First-principles data

Calculations on BiSb3S6 (R3m) with r2SCAN+rVV10 yield an average electron effective mass of 0.21 m₀. With LDA, we obtain for rammelsbergite (NiAs2) (+3.6% axial strain in the [010] direction) a near-Fermi-level density of states (DOS, window half-width ≈ 0.2 eV) of 0.424 states/eV per atom. With HSE06@PBE, we obtain for a nanosheet of Sb2S3 a computed band gap of 1.22 eV. Calculations on δ-WN (+2.4% axial strain in the [1-100] direction) with PBE yield a V/N of 10.5 Å³/atom. As measured, unstrained WN (P-6m2) has a volume of 10.23 Å³/atom (diffraction). With PBEsol, we obtain for Ta4CrC5 (R-3m) (-1.5% (10-10) biaxial strain) (remark: doubtful) a near-Fermi-level density of states (DOS, window half-width ≈ 0.2 eV) of 0.367 states/eV per atom, a maximum local spin moment of 1.643 μB and an E(ε) − E(0) of 9.907 meV per atom. With PBE, we obtain for 2H delafossite CuAlO2 (-3.6% (0001) biaxial strain) a unit-cell edge length a of 2.778 Å, a lattice constant c of 11.52 Å, a ρ of 5.284 g/cc, a ⟨d_NN⟩ of 1.885 Å, a shortest Al–neighbor distance in the first coordination shell of 1.888 Å and a distance from aluminum to the furthest atom in its first coordination sphere of 1.888 Å. Experiment gives unstrained CuAlO2 (P63/mmc) a = 2.863, c = 11.314 Å. Experiment gives unstrained CuAlO2 (rhombohedral, R-3m) a density of 5.104 g/cm³ (X-ray). With PBEsol, we obtain for Cu6Ir3Pt (P-6m2) (at a pressure of 6 GPa) a V/N of 12.6 Å³/atom. Calculations on Be (Fm-3m) with PBEsol yield a ρ of 1.917 g/cc, a ⟨d_NN⟩ of 2.227 Å, a unit-cell edge length a of 3.149 Å and a closest interatomic contact involving beryllium of 2.227 Å. Measurements on Be (hcp, P63/mmc) find a density of 1.8 g/cm³. With PBE, we obtain for Co2Si-type Ni2Ge (-0.75% (001) biaxial strain) a near-Fermi-level density of states (DOS, window half-width ≈ 0.4 eV) of 0.493 states/eV per atom, an E(ε) − E(0) of 1.092 meV per atom and an average in-plane normal stress (+ tensile, − compressive) of -1.755 GPa. With PET-OMAD-S (machine-learned potential), we obtain for LiPt2S3 (R-3m) (remark: without LO-TO splitting) an ω_max(Γ) of 349 cm^-1. With r2SCAN, we obtain for NbRu2Co (P4/mmm) a single-crystal elastic constant C13 of 226.6 GPa, a single-crystal elastic constant C33 of 372.1 GPa, a single-crystal elastic constant C44 of 177.9 GPa, an isotropic Poisson ratio (VRH) of 0.297, a polycrystalline P-wave velocity of 6.426 km/s and a v_t (polycrystal) of 3.452 km/s. With r2SCAN, we obtain for CdHgAsBr (R3m) a V/N of 31.7 Å³/atom. Calculations on Be12V (I4/mmm) (-0.5% biaxial strain in the (001) plane) with PBEsol yield a total magnetic moment per atom of 0.02 μB per atom. Calculations on zinc blende CdS (F-43m) with PBE+D3(BJ) yield a computed minimum direct energy gap of 1.115 eV. In the lab, it shows a band gap of 2.48 eV (cubic). With LDA, we obtain for Ru2AsS (Pmm2) a V/N of 14.6 Å³/atom. With SevenNet-0 (machine-learned potential), we obtain for PtHgO2 (P21/c) (remark: doubtful: it relaxed to a cell whose proportions differ from the given one's by over 8%) a V/N of 15.5 Å³/atom.